Computed values

L12 Zr3Al
functional: PBEsol
magnetic moment per atom: 0.00 μB per atom

Co2MnGe in Fm-3m
functional: AM05
magnetic moment per atom: 1.25 μB per atom
experiment: saturation moment per atom = 1.278 μB (saturation magnetisation)

sphalerite-type CuF
functional: r²SCAN
magnetic moment per atom: 0.03 μB per atom

trogtalite (CoSe2)
functional: revTPSS
magnetic moment per atom: 0.31 μB per atom